HSE06 hybrid DFT predicts that a neutral Se-on-Te antisite in a sheet of WSeTe (36-atom cell) (remark: doubtful) has a CBM depth below vacuum of 3.27 eV.
revPBE gives the (11-20) face of rhombohedral ordered AlP0.5As0.5 (R3m) (slab thickness = 5.9 Å) a computed band gap of 0.34 eV.
DFT (PBE) gives Cu substituting for Ni in MnFeNi2 (P4/mmm) (25% Cu) a unit-cell parameter a of 2.596 angstrom, a cell length c of 7.094 angstrom, a mean distance between the dopant and its 12 nearest neighbours of 2.584 angstrom and a change in average atomic volume of 0.920 %.
DFT (PBEsol) gives the point defect Sb_{Se} (next to 2 Ta and 1 Zr) in a sheet of HfZrTaSe6 (on 1 of 18 sublattice sites) a unit-cell parameter a of 3.612 angstrom, a cell parameter along the b axis of 18.84 angstrom, an out-of-plane distance between the outermost atoms of 3.587 angstrom, a mean distance between the dopant and its 3 nearest neighbours of 2.838 angstrom and a relative change in area per atom of -0.033 %.
optB86b-vdW predicts that the (10-10) face of hcp strontium (P63/mmc) (slab thickness = 14.5 Å) has a density of states within about 0.2 eV of the Fermi energy of 1.390 states/eV per atom.
r2SCAN meta-GGA gives the neutral point defect P_{Al} (next to 1 As and 3 P) in monoclinic ordered Ga0.6Al0.4P0.2As0.8 (Cm) (vs. pure elements, 30 atoms/cell) an E_f of 3.33 eV.
MACE-MPA-0 (machine-learned potential) gives the neutral point defect Sb_{Fe} in tetragonal FeSb2 (iron diantimonide) (I4/mcm) (supercell of 24 atoms, under iron-rich conditions) an E_f of 1.14 eV.
DFT (PBEsol) gives the neutral point defect V_{Si} (site 1 of 3) in monoclinic TaSi3C4 (Cm) (vs. pure elements, 24 atoms/cell) an E_f of 2.10 eV.
rev-vdW-DF2 gives hexagonal BN (boron nitride) (P-6m2) (remark: without LO-TO splitting) a highest-frequency Γ mode without LO–TO splitting of 1345 cm^-1. Experimentally, BN (hexagonal, P63/mmc) has a highest zone-centre phonon of 1370 cm⁻¹ (Lorentz oscillator parameters from literature infrared data).
DFT (PBEsol) gives orthorhombic In2AlN3 (Imm2) a cell volume per atom of 13.6 A^3/atom.
r²SCAN+D3(BJ) predicts that ZnCd3Te2Se2 (Cmm2) has an average electron effective mass of 0.10 m0.
RPBE predicts that the (100) face of tetragonal HfSiS (P4/nmm) (slab thickness = 3.5 Å) (remark: doubtful: it includes the strain energy of another functional's geometry) has a specific surface energy of 0.80 J m⁻².